Within r2SCAN meta-GGA, Ni3P2 (C2/m, No. 12) is found to have a volume of 12 Å³/atom.
VMoGaC (P-3m1, No. 164) was studied in r2SCAN meta-GGA, where its volume equals 12 Å³/atom.
TiVRu (Cmcm) was studied in r2SCAN meta-GGA, where its volume equals 14 Å³/atom.
Within r2SCAN+rVV10, NaCl-type samarium bismuthide is found to have a volume of 33 Å³/atom. As measured, SmBi (Fm-3m) has a volume of 32.19 Å³/atom (diffraction).